DFT results

## cubic KTaO3
r²SCANh results
formation enthalpy: -2.93 eV per atom
experiment: formation enthalpy -1408 kJ/mol (perovskite, powder, calorimetry)

## NaBiTe2 (I41/amd)
DFT (r2SCAN) results
formation enthalpy: -0.60 eV per atom

## LiCu15P16N32 (I-4)
r²SCANh results
formation enthalpy: -0.36 eV per atom

## Tb2OsAl4Si2 (I4/mmm)
DFT (r2SCAN) results
formation enthalpy: -0.66 eV per atom

## Ba7SrTi8O24 (I4mm)
DFT (r2SCAN) results
formation enthalpy: -3.41 eV per atom

## Tl2TiO3 (Pnma)
DFT (r2SCAN) results
formation enthalpy: -2.08 eV per atom

## alpha-CoV2O6 (C2/m)
r²SCAN+rVV10 results
formation enthalpy: -2.28 eV per atom

## Ba3Ga4O9 (P-1)
HSE06+D3 results
formation enthalpy: -2.47 eV per atom

## Sn2OF5 (C2/m)
r²SCAN+rVV10 results
formation enthalpy: -2.54 eV per atom

## Fe14ZnGe (Cmmm)
DFT (r2SCAN) results
formation enthalpy: -0.01 eV per atom

## Mn4FeGa (C2/m)
DFT (r2SCAN) results
formation enthalpy: -0.11 eV per atom

## ordered Ag2Te0.5Se2.5 (P-1)
DFT (r2SCAN) results
formation enthalpy: -0.04 eV per atom